Computed values

Q: What does r²SCAN0 give for In3Al2P3As2 (R3m)?
A: The theoretical direct gap E_g,dir is 2.359 eV.

Q: What does LAK give for RbLiMgS₂ (I4̄m2)?
A: The theoretical direct gap E_g,dir is 4.403 eV.

Q: What does DD-RSH-CAM give for AlS (P63/mmc) (at 6 GPa)?
A: The theoretical direct gap E_g,dir is 3.279 eV.

Task: estimate the r²SCAN+D3(BJ)-ATM+SOC result for In4AlN5 (I-4m2).
Answer: theoretical direct gap E_g,dir 0.421 eV

Task: estimate the hybrid DFT (HSE06) result for Hf₂ZrS₆ (Cm).
Answer: theoretical direct gap E_g,dir 1.974 eV

Q: What does DD-RSH-CAM give for dibarium silicate (I4/mmm)?
A: The theoretical direct gap E_g,dir is 6.084 eV.

Task: estimate the hybrid DFT (HSE06) result for Sr₂CdTeO₆ (Fm3̄m).
Answer: theoretical direct gap E_g,dir 3.307 eV
In experiments on Sr2CdTeO6 (P21/c), the band gap is 3.8 eV (powder, diffuse reflectance).

Q: What does hybrid DFT (HSE06) give for SnSeS₄ (P2/m) (at 2 GPa)?
A: The theoretical direct gap E_g,dir is 2.085 eV.

Q: What does DFT (LDA) give for Al₃As₂Sb (I4̄m2) (+1.5% biaxial strain in the (110) plane)?
A: The theoretical direct gap E_g,dir is 0.982 eV.

Task: estimate the mBJ result for In₂GaAlP₃Sb (Cm) (+2% biaxial strain in the (001) plane, other dimensions held).
Answer: theoretical direct gap E_g,dir 0.955 eV

Q: What does DD-RSH-CAM give for YLuPAsO₈ (I4̄m2) (on the lattice of YLuVAsO8)?
A: The theoretical direct gap E_g,dir is 8.243 eV.

Task: estimate the DFT (LDA) result for K2PdO3 (C2/m).
Answer: theoretical direct gap E_g,dir 0.653 eV

Task: estimate the GLLB-SC result for AlB₂N₃ (I4̄m2) (+1% biaxial strain in the (001) plane).
Answer: theoretical direct gap E_g,dir 5.748 eV

Task: estimate the rVV10 result for W₂MoS₆ (Cm) (+1.2% biaxial strain in the (001) plane).
Answer: theoretical direct gap E_g,dir 1.351 eV

Q: What does hybrid DFT (HSE06) give for Na2HOCl (P21/m)?
A: The theoretical direct gap E_g,dir is 5.656 eV.

Task: estimate the hybrid DFT (HSE06) result for SnSiO4 (P2/c).
Answer: theoretical direct gap E_g,dir 4.678 eV

Q: What does SOGGA give for strontium metatantalate (P4/mmm)?
A: The theoretical direct gap E_g,dir is 2.674 eV.
As measured, SrTa2O6 (orthorhombic, Pnma) has a band gap of 4.4 eV.

Task: estimate the hybrid DFT (HSE06) result for Cs₄Na₄PoTe₃ (I4mm).
Answer: theoretical direct gap E_g,dir 2.661 eV

Q: What does hybrid DFT (HSE06) give for germanium-I?
A: The theoretical direct gap E_g,dir is 0.764 eV.

Task: estimate the PBE0@PBE result for GaBNP (P3m1) (-3.6% biaxial strain in the (0001) plane).
Answer: theoretical direct gap E_g,dir 2.023 eV

Task: estimate the hybrid DFT (HSE06) result for Be₂Ge₂P₃Sb (C2).
Answer: theoretical direct gap E_g,dir 1.411 eV, hole effective mass m_h* harmonically averaged over directions 0.216 m_0, modulus of rigidity (Hill average) 62.36 GPa, modulus of elasticity (Hill average) 149.3 GPa, Voigt-Reuss-Hill Poisson ratio ν_VRH 0.197 and polycrystalline longitudinal sound velocity 6.344 km/s

Q: What does HISS give for Al3BN2P2 (P3m1) (remark: doubtful)?
A: The theoretical direct gap E_g,dir is 0.480 eV.

Task: estimate the mBJ result for LiCdPS₄ (I4̄).
Answer: theoretical direct gap E_g,dir 4.142 eV

Q: What does hybrid DFT (HSE06) give for calcium dioxide (Cmcm)?
A: The theoretical direct gap E_g,dir is 4.963 eV.

Q: What does hybrid DFT (HSE06) give for Cs₂K₂Cd₄AsP₃ (Cm) (at 1 GPa)?
A: The theoretical direct gap E_g,dir is 0.921 eV.

Q: What does DSH give for magnesium diiodide (R3̄m)?
A: The theoretical direct gap E_g,dir is 5.777 eV.

Task: estimate the DD-PBE0 result for RbHgInBr₆ (P312) (on the lattice of CsHgInBr6) (remark: doubtful: a control may not isolate what it is meant to, or may not be quite as described).
Answer: theoretical direct gap E_g,dir 4.598 eV

Task: estimate the PBEsol0 result for Y₂CS (R3m).
Answer: theoretical direct gap E_g,dir 1.718 eV

Q: What does hybrid DFT (HSE06) give for magnesium dicarbide (P4₂/mnm) (+1.6% biaxial strain in the (110) plane)?
A: The theoretical direct gap E_g,dir is 4.118 eV.

Q: What does hybrid DFT (HSE06) give for Ca2ZnO2Br2 (C2/m)?
A: The theoretical direct gap E_g,dir is 5.179 eV and the hole effective mass m_h* harmonically averaged over directions is 1.150 m_0.

Task: estimate the hybrid DFT (HSE06) result for silicon(IV) oxide (C2).
Answer: theoretical direct gap E_g,dir 7.533 eV
Experimentally, SiO2 (P42/mnm) has an optical gap of 8.75 eV (single crystal, 290 K, optical absorption threshold).

Q: What does GW (G0W0@HSE06) give for chalcopyrite AgGaSe2 (I-42d) (+1.6% uniaxial strain along [110])?
A: The theoretical direct gap E_g,dir is 1.689 eV.
In experiments on unstrained AgGaSe2 (chalcopyrite, I-42d), the band gap is 1.83 eV (300 K).